First-principles data

Within PET-OMat-S (machine-learned potential), MoWN$_2$ (P$\bar{3}$m1) (+0.8% biaxial strain in the (0001) plane) is found to have an E$_{strain}$ of 2.660 meV/atom and an average in-plane normal stress (+ tensile, − compressive) of 5.185 GPa.
Within DFT-PBEsol, WRuN$_2$ (R$\bar{3}$m) is found to have a volumetric mass density of 13.32 g cm⁻³, an average nearest-neighbour interatomic distance of 2.142 Å, a unit cell dimension a of 3.181 Å, a c-axis lattice parameter of 13.36 Å and a mean Ru-site bond distance (CN = 6) of 2.137 Å.
ZrHfCl$_8$ (P$\bar{1}$) (-3.6% biaxial strain in the (100) plane) was studied in PBE+D3(BJ), where its maximum first-shell bond length around chlorine equals 2.663 Å and its relative change in the (100) interplanar spacing equals 4.657 %.
In$_3$Au$_3$N$_2$Sb$_2$ (P4mm) (at 2 GPa) was studied in RPBE, where its average volume per atom equals 21.5 A^3/atom.
Within DFT-PBE, SnGeO$_4$ (F$\bar{4}$3m) is found to have a volumetric mass density of 2.787 g cm⁻³, an average nearest-neighbour interatomic distance of 1.779 Å, a unit cell dimension a of 8.474 Å and a mean Sn-site bond distance (CN = 4) of 1.918 Å.
A sheet of WTe2 (+0.8% biaxial strain in its plane) was studied in DFT-PBE, where its density of states within about 0.2 eV of the Fermi energy equals 0.156 states/eV per atom.
YLaSe$_3$ (P3m1) was studied in DFT-PBEsol, where its B$_0$ equals 56 GPa.
Ga2AlSbAs2 (P3m1) was studied in DFT-PBE, where its min. optical phonon freq. at Γ (imag. as negative) equals 48.56 cm^-1.
GaIn$_2$P$_3$ (P3m1) (+2% biaxial strain in the (0001) plane) was studied in DFT-PBE, where its average volume per atom equals 25.3 A^3/atom.
Within DFT (r2SCAN), rock-salt InN is found to have a VRH shear modulus G of 106.6 GPa, a Young's modulus (Voigt–Reuss–Hill average) of 268.4 GPa, an elastic stiffness c11 of 289.6 GPa, an elastic stiffness c12 of 134.0 GPa and an elastic stiffness c44 of 131.6 GPa.
Al$_2$CuAg (P$\bar{6}$m2) was studied in EAM (force field) (remark: doubtful: it relaxed to a cell whose proportions differ from the given one's by over 8%), where its average volume per atom equals 15.6 A^3/atom.
Within DFT-PBEsol, delafossite CuAlO2 (R-3m) is found to have a calculated band gap of 1.94 eV.
Within SevenNet-l3i5 (machine-learned potential), W3Ge2Si4 (Fmm2) (+2.4% uniaxial strain along [010]) is found to have an average volume per atom of 14.4 A^3/atom.
Within HSE06@PBE, wurtzite SnC (P63mc) is found to have a calculated minimum direct band gap of 1.732 eV.
SnMoS$_4$ (Cmmm) was studied in DFT-PBE, where its density of states within about 0.2 eV of the Fermi energy equals 0.569 states/eV per atom.
In$_8$IrLa$_2$ (P4/mmm) (+2.4% biaxial strain in the (001) plane) was studied in optB88-vdW, where its average volume per atom equals 26.7 A^3/atom. When unstrained In8IrLa2 (P4/mmm) is measured, the volume is 24.79 Å³/atom (293 K, diffraction).